Computed values

Crystal  Space group  System  lab value  Theory  Result
Zr2HfSiO8  Cmmm  Nb substituting for Hf, 1 in 4  -  HSE06@PBE  calculated max. energy gap near EF 2.199 eV; calculated energy gap between occupied and unoccupied states 2.044 eV; net spin magnetization integrated over the cell 1 μ_B; largest on-site spin moment 0.660 μ_B
Sr2SnS4  Ama2  -  -  HSE03  calculated max. energy gap near EF 3.414 eV; calculated energy gap between occupied and unoccupied states 3.414 eV
ordered Ge₀.₅Si₀.₅C  #160  neutral carbon on the silicon site, 28 atoms/cell  -  GFN1-xTB (tight binding)  calculated max. energy gap near EF 2.025 eV; calculated energy gap between occupied and unoccupied states 2.025 eV
2H-MoTe₂  -  neutral molybdenum on the tellurium site, 24 atoms/cell  undoped MoTe2 (2H, P63/mmc): band gap = 1.0 eV  DFT (LDA)  calculated max. energy gap near EF 0.265 eV; calculated energy gap between occupied and unoccupied states 0.000 eV
ordered Ge₁.₅Si₁.₅N₄  #44  -  -  revPBE  calculated max. energy gap near EF 2.124 eV; calculated energy gap between occupied and unoccupied states 2.124 eV
ordered Mg₀.₇₅Zn₀.₂₅Se  #166  neutral vacancy on the magnesium sublattice (site 1 of 2), 32 atoms/cell  -  DFT-PBEsol  calculated max. energy gap near EF 0.735 eV; calculated energy gap between occupied and unoccupied states 0.000 eV
ordered Sc₀.₅In₀.₅N  #166  -  -  B3LYP  calculated max. energy gap near EF 3.478 eV; calculated energy gap between occupied and unoccupied states 3.478 eV
CdZn₅S₅Se  #156  -  -  HSE06@PBE  calculated max. energy gap near EF 2.186 eV; calculated energy gap between occupied and unoccupied states 2.186 eV
CsKAs₂F₁₂  #2  -  -  PBE0@PBE  calculated max. energy gap near EF 8.657 eV; calculated energy gap between occupied and unoccupied states 8.657 eV
ordered SnS₁.₇₅Se₀.₂₅  #160  neutral selenium on the tin site (next to 6 S), 24 atoms/cell  -  HSE06@PBE  calculated max. energy gap near EF 1.537 eV; calculated energy gap between occupied and unoccupied states 1.537 eV
ordered MoSe₀.₅Te₁.₅  #164  neutral oxygen interstitial, 36 atoms/cell  -  hybrid DFT (HSE06)  calculated max. energy gap near EF 0.571 eV; calculated energy gap between occupied and unoccupied states 0.571 eV
rock salt TlI  -  -  TlI (Cmcm): band gap = 2.79 eV  hybrid DFT (HSE06)  calculated max. energy gap near EF 2.872 eV; calculated energy gap between occupied and unoccupied states 2.872 eV
SnGe2SiO8  Cmm2  neutral O vacancy (next to 2 Ge and 1 Sn), 24-atom cell  -  hybrid DFT (HSE06)  calculated max. energy gap near EF 2.380 eV; calculated energy gap between occupied and unoccupied states 2.380 eV
RbCl  R-3m  under +1% of biaxial strain in the (111) plane  unstrained RbCl (rocksalt, Fm-3m): band gap = 8.2 eV (80 K, direct, Γ15(3/2)-Γ1 interband threshold, optical absorption)  PBE0  calculated max. energy gap near EF 6.832 eV; calculated energy gap between occupied and unoccupied states 6.832 eV
ordered Sn₀.₂₅Si₀.₇₅O₂  #71  -  -  HSE06@PBE  calculated max. energy gap near EF 5.225 eV; calculated energy gap between occupied and unoccupied states 5.225 eV
ordered MoS₁.₅Se₀.₅  #164  -  MoS1.5Se0.5 (alloy, P63/mmc): optical gap = 1.79 eV (1 layer, photoluminescence)  DFT (LDA)  calculated max. energy gap near EF 0.340 eV; calculated energy gap between occupied and unoccupied states 0.340 eV